When cubic AuMg2Ni (Fm-3m) (fixed Mg2NiCu cell) is calculated with SCAN+rVV10, the electronic DOS in a window of about ±0.2 eV centered on the Fermi energy is 0.395 states/eV per atom, the average electron speed at the Fermi level is 8.440 10⁵ m/s and the maximum site-projected spin moment is 0.000 Bohr magnetons. When tetragonal BNi2 (I4/mcm) (P = 8 GPa) is calculated with LDA, the electronic DOS in a window of about ±0.2 eV centered on the Fermi energy is 0.572 states/eV per atom. We ran optB86b-vdW on W2AlNi (Pmm2) and found that its electronic DOS in a window of about ±0.2 eV centered on the Fermi energy is 0.904 states/eV per atom and its average electron speed at the Fermi level is 2.656 10⁵ m/s. When Sr3CoO6 (C2/m) (on the lattice of Ba3CoO6) is calculated with optB86b-vdW, the electronic DOS in a window of about ±0.2 eV centered on the Fermi energy is 0.672 states/eV per atom, the spin polarization near E_F is -97.06 % and the maximum site-projected spin moment is 1.416 Bohr magnetons. When L12 InPt3 (Pm-3m) (+1.6% (111) biaxial strain, out-of-plane dimension fixed) is calculated with GGA-PBEsol, the electronic DOS in a window of about ±0.2 eV centered on the Fermi energy is 0.775 states/eV per atom, the average electron speed at the Fermi level is 3.860 10⁵ m/s, the energy relative to the unstrained structure is 12.45 meV per atom and the direction-averaged in-plane stress σ_ip (positive for tension) is 7.408 GPa. When tetragonal AlNi2Sc (P4/mmm) is calculated with mBEEF, the electronic DOS in a window of about ±0.2 eV centered on the Fermi energy is 0.629 states/eV per atom and the average electron speed at the Fermi level is 4.560 10⁵ m/s. When monoclinic PtSe3TaTe (Cm) (-2.4% isotropic strain within the (100) plane) is calculated with LDA (remark: doubtful: the average over energy may be far from the value at the Fermi level itself, and can even change the other way), the electronic DOS in a window of about ±0.2 eV centered on the Fermi energy is 0.572 states/eV per atom. We ran HSE on Mo3W (Pm-3n) (on the lattice of Ta3W) (remark: doubtful) and found that its electronic DOS in a window of about ±0.2 eV centered on the Fermi energy is 0.379 states/eV per atom. We ran WC on rhombohedral Mo2V3 (R-3m) (-0.75% uniaxial deformation along [0001]) and found that its electronic DOS in a window of about ±0.2 eV centered on the Fermi energy is 0.878 states/eV per atom. When L12 Fe3Ge (+0.8% isotropic strain within the (001) plane) is calculated with mBEEF, the electronic DOS in a window of about ±0.2 eV centered on the Fermi energy is 0.477 states/eV per atom, the average electron speed at the Fermi level is 4.608 10⁵ m/s, the spin polarization near E_F is 7.92 %, the maximum site-projected spin moment is 2.600 Bohr magnetons, the energy relative to the unstrained structure is 0.351 meV per atom and the direction-averaged in-plane stress σ_ip (positive for tension) is 0.805 GPa. In the lab, unstrained Fe3Ge (Pm-3m) shows an ordered moment of 2.2 μB (for Fe, by magnetisation measurements). When FeOsRhGe (F-43m) is calculated with r²SCAN, the electronic DOS in a window of about ±0.2 eV centered on the Fermi energy is 0.443 states/eV per atom, the average electron speed at the Fermi level is 3.192 10⁵ m/s, the spin polarization near E_F is -39.80 % and the maximum site-projected spin moment is 3.265 Bohr magnetons. We ran BEEF-vdW on hexagonal AgGeY (P6_3mc) and found that its electronic DOS in a window of about ±0.2 eV centered on the Fermi energy is 0.149 states/eV per atom. When tetragonal CIn2Ru2Y (P4/mmm) is calculated with LDA, the electronic DOS in a window of about ±0.2 eV centered on the Fermi energy is 0.556 states/eV per atom. When cubic Cu4LiZr (F-43m) is calculated with WC, the electronic DOS in a window of about ±0.2 eV centered on the Fermi energy is 0.594 states/eV per atom. We ran r²SCAN on orthorhombic C3GeSi4 (Pmm2) (+2% isotropic strain within the (001) plane) and found that its electronic DOS in a window of about ±0.2 eV centered on the Fermi energy is 0.090 states/eV per atom and its direction-averaged in-plane stress σ_ip (positive for tension) is 5.161 GPa. We ran BEEF-vdW on tetragonal HfRh6Ta (P4/mmm) and found that its electronic DOS in a window of about ±0.2 eV centered on the Fermi energy is 0.710 states/eV per atom. When orthorhombic GeScSe3 (Cmc2_1) (+1% isotropic strain within the (010) plane) is calculated with HSE, the electronic DOS in a window of about ±0.2 eV centered on the Fermi energy is 0.192 states/eV per atom. When tetragonal HfSbTi (I4/mmm) (fixed TiTaSb cell) is calculated with WC, the electronic DOS in a window of about ±0.2 eV centered on the Fermi energy is 1.004 states/eV per atom. We ran GGA-PBEsol on orthorhombic Hf2N3Nb2 (Imm2) (fixed Hf2W2N3 cell) and found that its electronic DOS in a window of about ±0.2 eV centered on the Fermi energy is 0.382 states/eV per atom. We ran r²SCAN on orthorhombic Co5Nb (Cmmm) (fixed NbIr5 cell) and found that its electronic DOS in a window of about ±0.2 eV centered on the Fermi energy is 0.967 states/eV per atom, its spin polarization near E_F is -10.62 % and its maximum site-projected spin moment is 1.929 Bohr magnetons. We ran r²SCAN on orthorhombic BGaIn2P2Sb2 (Pmm2) and found that its electronic DOS in a window of about ±0.2 eV centered on the Fermi energy is 0.133 states/eV per atom. When cubic CuHfPtZn (F-43m) is calculated with rSCAN, the electronic DOS in a window of about ±0.2 eV centered on the Fermi energy is 0.519 states/eV per atom and the average electron speed at the Fermi level is 5.175 10⁵ m/s. When monoclinic Au2SbTl (Pm) is calculated with HSE, the electronic DOS in a window of about ±0.2 eV centered on the Fermi energy is 0.312 states/eV per atom. We ran WC on tetragonal Ni2Sc3Zn (P4/mmm) (+2.4% isotropic strain within the (100) plane) and found that its electronic DOS in a window of about ±0.2 eV centered on the Fermi energy is 0.730 states/eV per atom.